Task: estimate the HSE result for CdHgZn4Te6 in P3m1.
Answer: calculated smallest valence-to-conduction band gap at the same k-point 1.213 eV and hole effective mass (harmonic mean over directions) 0.297 m0

Task: estimate the HSEsol result for L10 AuCu (-0.8% uniaxial strain along [110]) (remark: doubtful).
Answer: Fermi velocity averaged over the Fermi surface 11.18 10⁵ m/s

Task: estimate the GGA-PBEsol result for Ba2Pd2SeS3 in Pm.
Answer: atomic volume 25.4 A^3/atom

Q: What does r²SCAN give for Cu2ZnTiS2Se2 in Aem2?
A: The calculated density is 4.693 g/cc, the nearest-neighbor distance averaged over all atoms is 2.299 Å, the a-axis length is 7.650 Å, the b-axis lattice constant is 7.837 Å and the unit-cell parameter c is 10.92 Å.

Q: What does r2SCAN+rVV10 give for Mg2MnCl6 in C2/m (spins ferromagnetic) (remark: doubtful)?
A: The CBM effective mass is 1.96 m0.

Task: estimate the MACE-MPA-0 (machine-learned potential) result for Cu2AlIn5P4S4 in I-42m.
Answer: formation energy -0.39 eV/atom

Task: estimate the r²SCAN result for delafossite PtCoO2 (-3% uniaxial strain along [1-100]).
Answer: a-axis length 2.767 Å, unit-cell parameter c 17.87 Å, calculated density 11.77 g/cc, nearest-neighbor distance averaged over all atoms 1.907 Å, min. Co–1NN distance 1.876 Å and longest Co–neighbour distance in the first coordination sphere 1.894 Å
In experiments on unstrained PtCoO2 (delafossite, R-3m), a = 2.82, c = 17.8 Å.

Task: estimate the rev-vdW-DF2 result for Ta5S8 in C2/m (at 6 GPa).
Answer: atomic volume 16.8 A^3/atom

Task: estimate the GGA-PBEsol result for Co3Ni in R-3m (+3% biaxial strain in the (0001) plane).
Answer: a-axis length 2.521 Å, unit-cell parameter c 23.65 Å, calculated density 9.016 g/cc, nearest-neighbor distance averaged over all atoms 2.444 Å, min. Co–1NN distance 2.439 Å and longest Co–neighbour distance in the first coordination sphere 2.521 Å

Task: estimate the revTPSS result for Ni2Cu in P-3m1 (-1.5% biaxial strain in the (0001) plane).
Answer: net magnetization 0.31 Bohr magnetons per atom

Q: What does GGA-PBEsol give for Mg4Sc6HfZr in I4/mmm (-2% biaxial strain in the (001) plane)?
A: The DOS near E_F (about ±0.4 eV) is 1.137 states/eV per atom and the average in-plane stress (tensile positive) is -1.452 GPa.

Q: What does r²SCAN give for Cr3Cu in Cmmm?
A: The DOS near E_F (about ±0.2 eV) is 0.771 states/eV per atom and the Fermi velocity averaged over the Fermi surface is 3.782 10⁵ m/s.